At the DFT-PBEsol level, Cs3Ag3Sb2 [R-3m] (remark: without LO-TO splitting) shows a highest Γ-point phonon frequency of 200 1/cm.

According to DFT (r2SCAN), Ga2AlAsSb2 [Imm2, #44] (lattice parameters set to Ga2AlPSb2 values) (remark: without LO-TO splitting) has a highest Γ-point phonon frequency of 344 1/cm.

At the PET-OMAD-S (machine-learned potential) level, Al4P2AsSb [Amm2] (remark: without LO-TO splitting) shows a highest Γ-point phonon frequency of 409 1/cm.

According to DFT (r2SCAN), CsRbK2OI2 [I4mm, #107] (remark: without LO-TO splitting) has a highest Γ-point phonon frequency of 269 1/cm.

At the DFT-PBEsol level, Fe2GaC [C2/m, #12] (remark: not the ground state; doubtful: it relaxed to a cell whose proportions differ from the given one's by over 8%; without LO-TO splitting) shows a highest Γ-point phonon frequency of 656 1/cm.

According to hybrid DFT (HSE06), LaPdZnGe2 [I-4m2, #119] (+2% (110) biaxial strain) (remark: without LO-TO splitting) has a highest Γ-point phonon frequency of 216 1/cm.

According to DFT-PBEsol, KAgMgSeS [P-1] (remark: without LO-TO splitting) has a highest Γ-point phonon frequency of 358 1/cm.

According to optB88-vdW, Rb2LiIrI6 [P-3m1, #164] (remark: without LO-TO splitting) has a highest Γ-point phonon frequency of 262 1/cm.

According to hybrid DFT (HSE06), LuScIn2N4 [I4/mmm, #139] (8 GPa) (remark: without LO-TO splitting) has a highest Γ-point phonon frequency of 547 1/cm.

At the DFT-PBEsol level, CaB2SiO6 [R-3, #148] (remark: without LO-TO splitting) shows a highest Γ-point phonon frequency of 1246 1/cm.

At the DFT-PBEsol level, ordered In0.6Al0.4As [R3m, #160] (+3% [0001] uniaxial strain) (remark: without LO-TO splitting) shows a highest Γ-point phonon frequency of 344 1/cm.

According to SevenNet-0 (machine-learned potential), Au2Se [P-3m1, #164] (remark: without LO-TO splitting) has a highest Γ-point phonon frequency of 126 1/cm.

According to MACE-MPA-0 (machine-learned potential), ZrRh2Li [P4/mmm, #123] (+2.4% [110]/[001] shear strain) (remark: without LO-TO splitting) has a highest Γ-point phonon frequency of 415 1/cm.

According to PET-MAD-S 1.6+D3(BJ) (machine-learned potential), HfSn2O6 [P-31m, #162] (+1.2% [0001] uniaxial strain) (remark: without LO-TO splitting) has a highest Γ-point phonon frequency of 735 1/cm.

According to DFT-PBEsol, RbBrF2 [P6_3/mmc, #194] (-2% (0001) biaxial strain) (remark: without LO-TO splitting) has a highest Γ-point phonon frequency of 509 1/cm.

At the hybrid DFT (HSE06) level, InAl4As2Sb3 [Cm, #8] (+2% [010] uniaxial strain) (remark: without LO-TO splitting) shows a highest Γ-point phonon frequency of 343 1/cm.

According to SOGGA, ordered Ba0.75Ca0.25O [Cmmm, #65] (remark: without LO-TO splitting) has a highest Γ-point phonon frequency of 433 1/cm.

According to DFT (r2SCAN), AuAl [P-6m2, #187] (remark: without LO-TO splitting) has a highest Γ-point phonon frequency of 236 1/cm.

According to PET-MAD-S 1.6 (machine-learned potential), PNO [Cc] (remark: without LO-TO splitting) has a highest Γ-point phonon frequency of 1262 1/cm.

According to DFT (r2SCAN), scheelite HfGeO4 (remark: without LO-TO splitting) has a highest Γ-point phonon frequency of 800 1/cm.

According to DFT (r2SCAN), SrH2PbO2BrCl [Cm] (remark: without LO-TO splitting) has a highest Γ-point phonon frequency of 3764 1/cm.

According to EAM (force field), AlCu [P6/mmm] (+2.4% uniaxial strain along [1-100], other dimensions held) (remark: without LO-TO splitting) has a highest Γ-point phonon frequency of 351 1/cm.

According to vdW-DF, HgP2 [P63/mmc] (at 2 GPa) (remark: doubtful: it relaxed to a cell whose proportions differ from the given one's by over 8%; without LO-TO splitting) has a highest Γ-point phonon frequency of 479 1/cm.

At the WC level, YAu2In [Fm-3m, #225] (lattice parameters set to ZrAu2In values) (remark: without LO-TO splitting) shows a highest Γ-point phonon frequency of 182 1/cm.

According to DFT-PBEsol, HfVInN [P-3m1, #164] (remark: without LO-TO splitting) has a highest Γ-point phonon frequency of 632 1/cm.

At the HISS+SOC level, Ba2Sb [Fm-3m] (remark: without LO-TO splitting) shows a highest Γ-point phonon frequency of 108 1/cm.

According to DFT (r2SCAN), FrBrCl [C2/m, #12] (1 GPa) (remark: without LO-TO splitting) has a highest Γ-point phonon frequency of 242 1/cm.

At the r2SCAN+D4 level, pyrite-type SiO2 (remark: without LO-TO splitting) shows a highest Γ-point phonon frequency of 838 1/cm. When SiO2 (rutile (stishovite), P42/mnm) is measured, the highest zone-centre phonon is 967 cm⁻¹ (Raman scattering).

At the DFT-PBEsol level, CdAs2 [I4_122, #98] (-1.6% [001] uniaxial strain) (remark: without LO-TO splitting) shows a highest Γ-point phonon frequency of 253 1/cm.

According to PET-MAD-S 1.6 (machine-learned potential), ordered Al0.75In0.25Se [Pm-3m, #221] (+0.8% [110] uniaxial strain) (remark: without LO-TO splitting) has a highest Γ-point phonon frequency of 191 1/cm.

According to hybrid DFT (HSE06), Ag3As11 [Cm, #8] (remark: without LO-TO splitting) has a highest Γ-point phonon frequency of 282 1/cm.

At the DFT-PBEsol level, BeAu2I3Br [Cm, #8] (remark: without LO-TO splitting) shows a highest Γ-point phonon frequency of 559 1/cm.